Computed values

At the PBEsol level, a two-dimensional (2D) nanosheet of tungstenite (WS$_{2}$) (P6$_{3}$/mmc) (2L) shows an IP of 5.39 eV. Experimentally, WS2 (R3m) has an ionisation energy of 5.74 eV (film, 1 layer).

At the PBEsol level, Si$_{8}$Ge$_{3}$C$_{5}$ (I-4m2) shows a heat of formation of 0.26 eV atom⁻¹.